Calculated properties

Task: estimate the PET-OMAD-S (machine-learned potential) result for SnGe3 in R3m, #160 (+1% biaxial strain parallel to (0001)).
Answer: cell volume per atom 26.1 Å^3/atom

Task: estimate the optB88-vdW result for Sc2CdGa3 in P3m1.
Answer: cell volume per atom 19.2 Å^3/atom

Q: What does Hartree-Fock give for LiAgGa2Te4 in I-4, #82 (+3.6% strain applied along the [110] axis)?
A: The cell volume per atom is 33.9 Å^3/atom.

Task: estimate the PBEsol result for Pd2PtTe6 in R-3, #148.
Answer: bulk modulus B 69 GPa

Task: estimate the r2SCAN result for Ni2AgZn in Fm-3m, #225 (under 16 GPa) (remark: without LO-TO splitting).
Answer: highest phonon wavenumber at q = 0 (without LO–TO splitting) 277 cm-1

Task: estimate the PET-MAD-S 1.6 (machine-learned potential) result for LiAgGa2S4 in I-4.
Answer: enthalpy of formation -0.94 eV/atom

Q: What does HSE06+D3(BJ) give for 3R-Ta2CS2?
A: The lowest zone-centre optic mode frequency (negative when imaginary) is 114.3 cm-1.

Task: estimate the PBEsol result for AgCd2AlSe4 in I-42m, #121.
Answer: cell volume per atom 26.0 Å^3/atom

Q: What does PBEsol give for NiTa2O6 in C2/m, #12?
A: The isotropic shear modulus μ (Hill approximation) is 46.42 GPa, the polycrystalline Young's modulus (Hill) is 123.9 GPa, the largest on-site spin moment is 1.569 μB, the Poisson's ratio νH in the Hill approximation is 0.335, the polycrystalline longitudinal sound velocity is 4.822 km/s and the aggregate shear-wave velocity VS is 2.404 km/s.
Measurements on NiTa2O6 (P42/mnm) find an ordered moment of 1.93 μB (for Ni, at 2 K, by neutron diffraction, on a powder).

Task: estimate the SevenNet-0 (machine-learned potential) result for ZrSe in P63/mmc.
Answer: enthalpy of formation -1.20 eV/atom

Q: What does PBEsol+DMFT give for TiMoN in P31m, #157?
A: The calculated band gap is 0.00 eV.

Q: What does PBEsol give for RhCu5 in Cmmm, #65 (+5.4% [100]/[001] shear strain)?
A: The lowest zone-centre optic mode frequency (negative when imaginary) is 144.4 cm-1.

Q: What does r2SCAN give for Ca3SSe2 in P-3m1, #164 (under 2 GPa)?
A: The lattice parameter a is 4.098 angstrom, the cell parameter along the c axis is 10.05 angstrom, the density is 3.525 g/cc, the nearest-neighbor distance averaged over all atoms is 2.888 angstrom, the shortest Se–neighbor distance in the first coordination shell is 2.921 angstrom and the longest Se bond length in the first coordination shell is 2.922 angstrom.

Q: What does GAM give for ScMnFe2Co2 in Imm2, #44?
A: The total magnetic moment per atom is 1.95 μB per atom.

Task: estimate the r2SCAN result for Cs2KCu3As2 in R-3m.
Answer: enthalpy of formation -0.32 eV/atom

Task: estimate the PET-OMat-S (machine-learned potential) result for LiMgP in P63mc, #186 (remark: without LO-TO splitting).
Answer: highest phonon wavenumber at q = 0 (without LO–TO splitting) 357 cm-1

Task: estimate the HLE17 result for Zr2Pt2SnSi in R3m, #160.
Answer: hole effective mass (harmonic mean over directions) 0.528 mₑ

Task: estimate the HSE06 result for Ti2CN4 in P-3m1, #164 (lattice parameters set to Hf2CN4 values).
Answer: calculated band gap 1.64 eV

Q: What does rVV10 give for Sc4Se3SCl4 in Fmm2, #42 (+2% biaxial strain parallel to (001))?
A: The lowest zone-centre optic mode frequency (negative when imaginary) is 78.88 cm-1.

Task: estimate the HSE06 result for Ti2AlSiGe in Imm2, #44 (lattice parameters set to Hf2AlSiGe values).
Answer: density of states within about 0.2 eV of the Fermi energy 0.501 states/eV per atom

Task: estimate the r2SCAN result for NaCaInF6 in P3.
Answer: static relative permittivity 9.0

Q: What does LDA give for SnGeSeTe in R3m (at 0.5 GPa)?
A: The calculated direct band gap is 0.199 eV.

Q: What does PBEsol give for Mg2SeS in Pmc21?
A: The orientation-averaged phonon thermal conductivity at 300 K is 10.60 W m⁻¹ K⁻¹ and the average lattice thermal conductivity of the isotopically pure crystal at 300 K is 11.10 W m⁻¹ K⁻¹.

Task: estimate the SevenNet-l3i5 (machine-learned potential) result for SnIn2GeN4 in I-42m, #121.
Answer: cell volume per atom 15.5 Å^3/atom